{"formula": "ordered Sn0.5Si0.5O2", "sg": "Cmmm", "xc": "PBEsol", "volume [Å³/atom]": 10.0}
{"formula": "ordered PbTe0.5S0.25Se0.25", "sg": "Pmmm", "xc": "r²SCAN", "volume [Å³/atom]": 31.7}
{"formula": "ordered In0.25Al0.75N", "sg": "P3m1", "xc": "PBEsol", "volume [Å³/atom]": 11.6}
{"formula": "GeO2", "sg": "P6_3/mmc", "xc": "LDA", "volume [Å³/atom]": 21.0, "experimental value": "GeO2 (P42/mnm): volume 9.23 Å³/atom (diffraction)"}
{"formula": "fcc Zn", "xc": "PBE", "volume [Å³/atom]": 15.3, "experimental value": "Zn (P63/mmc): volume 15.21 Å³/atom (diffraction)"}
{"formula": "AlGa2In3N6", "sg": "Cm", "xc": "PET-OMAD-S (machine-learned potential)", "volume [Å³/atom]": 13.1}
{"formula": "TiMoC2", "sg": "P-6m2", "xc": "r²SCAN", "volume [Å³/atom]": 11.9}
{"formula": "Zn2STe", "sg": "R3m", "xc": "SevenNet-l3i5 (machine-learned potential)", "volume [Å³/atom]": 25.0}
{"formula": "cubic perovskite SnSrO3", "xc": "LDA", "volume [Å³/atom]": 13.0, "experimental value": "SnSrO3 (Pnma): volume 13.07 Å³/atom (diffraction)"}
{"formula": "ordered In0.5Al0.25Ga0.25P0.5As0.5", "sg": "C2", "xc": "PBEsol", "volume [Å³/atom]": 24.0}
{"formula": "SnMnSbAsO8", "sg": "Cm", "xc": "PET-OMat-S (machine-learned potential)", "volume [Å³/atom]": 14.2}
{"formula": "Ta2HfSi6", "sg": "C222", "xc": "SevenNet-l3i5 (machine-learned potential)", "volume [Å³/atom]": 15.1}
{"formula": "ordered Cd0.25Hg0.75Se0.25S0.25Te0.5", "sg": "Cm", "xc": "LDA", "volume [Å³/atom]": 29.9}
{"formula": "Tl3AsSe3", "sg": "R3m", "xc": "PBEsol", "volume [Å³/atom]": 27.6, "experimental value": "volume 28.50 Å³/atom (diffraction)"}
{"formula": "FeNi3", "sg": "I4/mmm", "xc": "PET-OMat-S (machine-learned potential)", "volume [Å³/atom]": 11.0, "experimental value": "FeNi3 (Pm-3m): volume 11.14 Å³/atom (diffraction)"}
{"formula": "FeAs4", "sg": "C2/c", "xc": "PBEsol", "volume [Å³/atom]": 17.9}
{"formula": "ZrTiRe4", "sg": "P63mc", "xc": "PET-OMat-S (machine-learned potential)", "volume [Å³/atom]": 17.0}
{"formula": "ordered Cd0.75Hg0.25Se0.5S0.5", "sg": "Pm", "xc": "PET-MAD-S 1.6+D3(BJ) (machine-learned potential)", "volume [Å³/atom]": 26.8}
{"formula": "ordered Al0.75Ga0.25As0.5Sb0.5", "sg": "P3m1", "xc": "r²SCAN", "volume [Å³/atom]": 26.0}
{"formula": "RuNiGaAl", "sg": "P4mm", "xc": "PET-OMat-S (machine-learned potential)", "volume [Å³/atom]": 13.0}
{"formula": "Co2Pr2I", "sg": "P6_3/mmc", "xc": "PBE", "volume [Å³/atom]": 24.6}
{"formula": "ordered W0.5Mo0.5Si2", "sg": "Cmmm", "xc": "PET-OMat-S (machine-learned potential)", "volume [Å³/atom]": 13.6}
{"formula": "Al3AgNi", "sg": "P3m1", "xc": "PBEsol", "volume [Å³/atom]": 15.3}
{"formula": "NiCoSi2", "sg": "Pmc2_1", "xc": "PBEsol", "volume [Å³/atom]": 11.6}